First-principles data

1. Cu2MnSiSe4 [I-42m, tetragonal], on the lattice of Cu2CdSiSe4: TASK theoretical band gap 1.45 eV
2. Sr3Al2O6 [I4/mmm]: GW (G0W0 from r2SCAN) theoretical band gap 4.00 eV [measured: Sr3Al2O6 (Pa-3): band gap 6.3 eV]
3. D019 Fe3Sn [P63/mmc, hexagonal]: WC theoretical band gap 0.00 eV
4. TaRh2Cu [P4/mmm, tetragonal]: DFT-HSE06 theoretical band gap 0.00 eV
5. Bi2OS2 [P4/nmm, tetragonal], +1% biaxial strain in the (001) plane: HSE06+D3 theoretical band gap 1.26 eV [measured: unstrained Bi2OS2 (tetragonal layered, CeOBiS2 type, P4/nmm): band gap 0.99 eV (powder, diffuse reflectance)]
6. PdAuIn2 [P4/mmm, tetragonal], at 10 GPa: r2SCAN+rVV10 theoretical band gap 0.00 eV
7. ZnGa2GeN4 [I-42m, tetragonal], +4.5% biaxial strain in the (001) plane, other dimensions held: LDA+U theoretical band gap 1.14 eV [measured: unstrained ZnGa2GeN4 (alloy, P63mc): band gap 3.02 eV]
8. ilmenite CdSnO3 [R-3, rhombohedral], +1.5% uniaxial strain along [11-20], other dimensions held: DFT-HSE06 theoretical band gap 2.72 eV [measured: unstrained CdSnO3 (ilmenite, R-3): band gap 3.07 eV]
9. Sc2Rh6B [Fm-3m, cubic]: r2SCAN+D3(BJ) theoretical band gap 0.00 eV
10. PbBr3 [C2/m], +1.12% shear strain between [100] and [010]: DFT-HSE06 theoretical band gap 2.83 eV
11. Mg2LaCu2 [I4/mmm], on the lattice of Mg2LaPt2: HSE03 theoretical band gap 0.00 eV
12. NiP2 [Pnnm]: WC theoretical band gap 0.00 eV [measured: NiP2 (C2/c): optical gap 0.73 eV (300 K, direct)]